{"compound": "bismuth copper selenium oxide", "space_group": "P4/nmm, no. 129", "system": "oxygen-on-selenium antisite defect, growth conditions giving the lowest defect formation energy", "method": "r2SCAN with HSE06 band edges", "defect formation energy at the valence band maximum (q = 0) [eV]": 0.99, "defect formation energy at the valence band maximum (q = -1) [eV]": 2.41, "defect formation energy at the valence band maximum (q = -2) [eV]": 3.39}
{"compound": "double perovskite SmSr2SbO6", "system": "nitrogen atom occupying an oxygen lattice site, 4e (0.27, 0.69, 0.04)", "method": "DD-RSH-CAM", "remark": "further charges may be stable; 4f levels left out", "ε(−/0) − Ev [eV]": 3.68, "Ec − ε(−/0) [eV]": 3.48}
{"compound": "Eu4As2O (001)", "space_group": "I4/mmm, no. 139", "system": "terminated by Eu over As", "method": "r2SCAN+rVV10", "azimuthally averaged tensile surface stress [N/m]": 0.9}
{"compound": "Cd3Te2Se", "space_group": "Cc, no. 9", "system": "vacant tellurium site, 4a position with (x, y, z) = (0.38, 0.25, 0.64)", "method": "r2SCAN+rVV10 with HSE06 band edges", "remark": "further charges may be stable", "ε(0/2+) − Ev [eV]": 0.80, "Ec − ε(0/2+) [eV]": 0.66}
{"compound": "TeSe2", "space_group": "C2/m", "system": "(111) surface, ending in half a plane of TeSe2 over TeSe2, from the bulk band edges", "method": "HSE06", "EA [eV]": 4.03}
{"compound": "MgBa2C6O6N6", "space_group": "R-3, no. 148", "system": "vacant nitrogen site", "method": "HSE06", "remark": "further charges may be stable", "ε(0/+) − Ev [eV]": 3.12, "Ec − ε(0/+) [eV]": 2.58, "ε(−/0) − Ev [eV]": 4.08, "Ec − ε(−/0) [eV]": 1.61}
{"compound": "C10H8N6Se2Zn", "space_group": "Cmce", "system": "(130) surface, ending in H over HSe, C2H (out of C4H2N), N, C, C2HN (out of C4H2N), H, N, Zn, N and HSe, from the bulk band edges", "method": "HSE06", "EA [eV]": 3.51}
{"compound": "triarsenic acid (111)", "space_group": "P-1, no. 2", "system": "terminated by H over a half layer of O, a half layer of O and O, from the bulk band edges", "method": "r2SCAN+rVV10", "ionization potential [eV]": 8.96}
{"compound": "Dy3CuGeSe7", "space_group": "P63", "system": "Al on Ge's site, in the growth that favours it most", "method": "r2SCAN with HSE06 band edges", "remark": "further charges may be stable", "defect formation energy at the valence band maximum (q = 0) [eV]": 1.01, "defect formation energy at the valence band maximum (q = -1) [eV]": 1.25}
{"compound": "CuBaF4 (010)", "space_group": "Cmc21, no. 36", "system": "terminated by F over F and Ba, from the bulk band edges", "method": "HSE06", "ionization potential [eV]": 8.07}
{"compound": "beta-PbO", "space_group": "Pbcm", "method": "r2SCAN+rVV10", "atomic volume [Å^3/atom]": 19.2, "experiment": "volume = 19.22 Å³/atom (diffraction)"}
{"compound": "Cu6YO8", "space_group": "Fm-3m, no. 225", "system": "dilute Cr impurity", "method": "r2SCAN", "remark": "it replaces Y", "dissolution energy at saturation [eV]": 0.74, "volume change [Å³ per solute atom]": -14.6, "solute magnetic moment [μ_B]": 2.1}
{"compound": "ZnCaBaP2", "space_group": "Cmc21, no. 36", "method": "r2SCAN+rVV10 with HSE06 band edges", "p-type pinning level above the valence band edge [eV]": -0.31, "n-type doping limit below the CBM [eV]": -0.37}
{"compound": "NiCsI3 (11-20)", "space_group": "P63/mmc, no. 194", "system": "terminated by a half layer of CsNiI over I", "method": "r2SCAN+U+rVV10", "atom-projected moment m of the Ni atoms closest to the surface [μ_B]": 1.57}
{"compound": "IrPSeS3", "space_group": "C2/m, no. 12", "method": "r2SCAN+rVV10", "theoretical smallest valence-to-conduction band separation at the same k-point [eV]": 1.69, "theoretical SOC-corrected band gap [eV]": 1.53}
{"compound": "AlNi3Y4 (001)", "space_group": "Pmm2, no. 25", "system": "terminated by Y over Al", "method": "r2SCAN", "E_vac − EF [eV]": 3.27}
{"compound": "zircon-type ScAsO4", "space_group": "I41/amd", "system": "Mn on Sc's site", "method": "r2SCAN with HSE06 band edges", "remark": "further charges may be stable", "PL band width W(300 K) for electron capture by the 0 state [eV]": 0.70}
{"compound": "beta-trisilicon tetranitride", "space_group": "P63/m, no. 176", "system": "pair made of a vacant silicon site and an interstitial oxygen atom", "method": "r2SCAN", "remark": "v_Si–O_i can rearrange into a lower defect; v_Si can rearrange into a lower defect", "pairing energy (positive = bound) for Va_Si^{2-} + O_i^{-} -> (Va_Si–O_i)^{3-} [eV]": 1.08}
{"compound": "dilithium cuprate (101)", "space_group": "Immm, no. 71", "system": "terminated by a half layer of Cu over Li", "method": "r2SCAN", "lowest empty surface level below the bottom of the conduction band [eV]": 0.52, "azimuthally averaged tensile surface stress [N/m]": 1.3}
{"compound": "SnInCuSe4 (100)", "space_group": "I-4, no. 82", "system": "terminated by Se over a half layer of Se and CuInSn, from the bulk band edges", "method": "r2SCAN+rVV10", "ionization potential [eV]": 5.84}
{"compound": "Co3YO6", "space_group": "C2/m, no. 12", "system": "vanadium atom occupying a cobalt lattice site, Wyckoff position 4h (0, 0.17, 0.5)", "method": "r2SCAN with HSE06 band edges", "FWHM at room temperature of the luminescence from hole capture by a centre of charge 0 [eV]": 0.42}
{"compound": "α-GeTe", "space_group": "R3m", "system": "Ti on Ge's site", "method": "r2SCAN+rVV10 with HSE06 band edges", "unpaired-spin count for q = +2": 0.00, "unpaired-spin count for q = +1": 1, "unpaired-spin count for q = 0": 2}
{"compound": "CoHfSi", "space_group": "Pnma, no. 62", "system": "dilute boron atom occupying a silicon lattice site", "method": "r2SCAN", "remark": "with a chemical potential of -1.59 eV for the replaced atom", "solution energy referenced to the solute's elemental chemical potential [eV]": -0.34}
{"compound": "monoclinic zirconium oxide", "system": "pair made of a chlorine atom occupying an oxygen lattice site and a silicon atom occupying a zirconium lattice site", "method": "PBE0", "pairing energy (positive = bound) for Cl_O^{+} + Si_Zr^{0} -> (Cl_O–Si_Zr)^{+} [eV]": 1.51}